monoclinic Cd2SnZnO4 (space group Pm), biaxially strained by +2.4% in the (001) plane | revPBE+D3(BJ) | theoretical E_gap 0.00 eV
Mg2SnO4 (space group Pbam) | GGA-PBEsol | direction-averaged hole mass mh (harmonic mean) 1.570 m_0
trigonal Pt3TeSe5 (space group P3m1), biaxially strained by +1.5% in the (0001) plane | MS2 | theoretical E_gap 0.00 eV
trigonal CrMoN2 (space group P-3m1) | GGA-PBEsol (remark: without LO-TO splitting) | highest Γ-point phonon frequency 650 cm⁻¹
monoclinic TiPtSe4 (space group P2/m), at the lattice parameters of TiPtS4 | LDA | theoretical E_gap 0.00 eV
trigonal Ta2NbMoSe8 (space group P3m1) | PBE+D3(BJ) | density ρ 7.832 g/cm^3 | average nearest-neighbour interatomic distance 2.577 Å | cell parameter a 3.385 Å | c-axis length 25.26 Å | mean distance between the niobium site and the 6 closest atoms 2.586 Å
orthorhombic KNaGeAs2 (space group Ima2) | GGA-PBE (remark: doubtful) | effective mass of electrons 0.13 m_0
orthorhombic WMoCSi (space group Pmm2), biaxially strained by +0.5% in the (100) plane | GGA-PBE | cell parameter a 2.929 Å | b 3.075 Å | c-axis length 5.801 Å | density ρ 10.17 g/cm^3 | average nearest-neighbour interatomic distance 2.291 Å | shortest bond length from Mo to its first coordination sphere 2.210 Å
orthorhombic RbLiTa2O6 (space group Pmm2), at the lattice parameters of KLiTa2O6 | GGA-PBE | average nearest-neighbour interatomic distance 2.033 Å | mean distance between the rubidium site and the 12 closest atoms 2.872 Å
Co2GeS2Se (space group P21), -2.4% biaxial strain in the (010) plane | LDA | theoretical E_gap 0.00 eV
cubic SrHfO3, -0.8% [110] uniaxial strain | optB88-vdW | mean atomic volume 13.8 Å³ per atom
tetragonal GeGaSbSe4 (space group I-4m2) | GGA-PBEsol | DOS within ~0.2 eV of EF 0.315 states/eV per atom
hexagonal CsF (space group P6_3/mmc) | PET-OMat-S+D3(BJ) (machine-learned potential) | bulk modulus K 18 GPa [expt.: CsF (NaCl structure, Fm-3m): bulk modulus = 23.5 GPa (298 K, adiabatic)]
ScNi5 (space group P6/mmm) | r²SCAN (remark: doubtful: it includes the strain energy of another functional's geometry) | enthalpy of formation -0.26 eV/atom
Hg3Bi2S2Cl8 (space group C2/m), -1% biaxial strain in the (001) plane | r2SCAN+D3(BJ) | mean atomic volume 26.4 Å³ per atom [expt.: unstrained Hg3Bi2S2Cl8 (C2/m): volume = 26.40 Å³/atom (293 K, diffraction)]
vacancy-ordered double perovskite Cs2TeCl6, external pressure of 3 GPa | r²SCAN | mean atomic volume 28.2 Å³ per atom [expt.: Cs2TeCl6 (Fm-3m) at ambient pressure: volume = 31.69 Å³/atom (diffraction)]